α-Sr2VO4 (space group I4/mmm), +2.4% biaxial strain parallel to (100), zero out-of-plane strain
functional: DFT-r2SCAN
remark: without LO-TO splitting
maximum zone-center phonon frequency (no LO-TO splitting): 542 cm^-1
expt.: unstrained Sr2VO4 (I4/mmm): highest zone-centre phonon = 605 cm⁻¹ (polycrystal, 280 K, Lorentz fit to infrared reflectivity)

monoclinic PbSn5S6 (space group C2/m)
functional: DFT-r2SCAN
remark: without LO-TO splitting
maximum zone-center phonon frequency (no LO-TO splitting): 230 cm^-1

monoclinic AuMnO2 (space group C2/m), keeping the AgMnO2 lattice
functional: MACE-MPA-0 (machine-learned potential)
remark: without LO-TO splitting
maximum zone-center phonon frequency (no LO-TO splitting): 553 cm^-1

ellisite (Tl3AsS3) (space group R3m)
functional: DFT-PBEsol
remark: without LO-TO splitting
maximum zone-center phonon frequency (no LO-TO splitting): 342 cm^-1
expt.: highest zone-centre phonon = 357 cm⁻¹ (powder, 77 K, infrared absorption)

hexagonal mercury monoxide, +2.4% [0001] uniaxial strain
functional: MACE-MPA-0+D3(BJ) (machine-learned potential)
remark: without LO-TO splitting
maximum zone-center phonon frequency (no LO-TO splitting): 560 cm^-1

trigonal YScAu2Ge2 (space group P3m1), (0001) in-plane biaxial strain of +1.6%
functional: DFT-r2SCAN
remark: without LO-TO splitting
maximum zone-center phonon frequency (no LO-TO splitting): 231 cm^-1

tetragonal elemental bromine (space group I4/m)
functional: rVV10
remark: without LO-TO splitting
maximum zone-center phonon frequency (no LO-TO splitting): 196 cm^-1
expt.: Br (Cmce): highest zone-centre phonon = 302 cm⁻¹ (Raman spectroscopy)

monoclinic Sc2In3YN6 (space group C2/m)
functional: DFT-PBEsol
remark: without LO-TO splitting
maximum zone-center phonon frequency (no LO-TO splitting): 591 cm^-1

Pt5GaP (space group P4/mmm), -1.5% uniaxial strain along [110]
functional: SevenNet-l3i5 (machine-learned potential)
remark: without LO-TO splitting
maximum zone-center phonon frequency (no LO-TO splitting): 324 cm^-1

orthorhombic BaAg2Sb4 (space group Fddd)
functional: DFT-PBEsol
remark: without LO-TO splitting
maximum zone-center phonon frequency (no LO-TO splitting): 183 cm^-1

rhombohedral Mg2Cd5Se7 (space group R3m)
functional: DFT-PBEsol
remark: without LO-TO splitting
maximum zone-center phonon frequency (no LO-TO splitting): 307 cm^-1

tetragonal WRuCu2 (space group I4/mmm)
functional: DFT-PBEsol
remark: without LO-TO splitting
maximum zone-center phonon frequency (no LO-TO splitting): 247 cm^-1

monoclinic Na2MgZrS4 (space group P2/m), keeping the Na2MgZrSe4 lattice
functional: DFT-PBEsol
remark: without LO-TO splitting
maximum zone-center phonon frequency (no LO-TO splitting): 297 cm^-1

monoclinic Sc3BiSeTe5 (space group Cm)
functional: rVV10
remark: without LO-TO splitting
maximum zone-center phonon frequency (no LO-TO splitting): 242 cm^-1

cubic WMo2Cr (space group F-43m), (001) in-plane biaxial strain of -2.25%
functional: BEEF-vdW
remark: without LO-TO splitting
maximum zone-center phonon frequency (no LO-TO splitting): 276 cm^-1

rhombohedral Al2PAs (space group R-3m)
functional: GFN1-xTB (tight binding)
remark: without LO-TO splitting
maximum zone-center phonon frequency (no LO-TO splitting): 438 cm^-1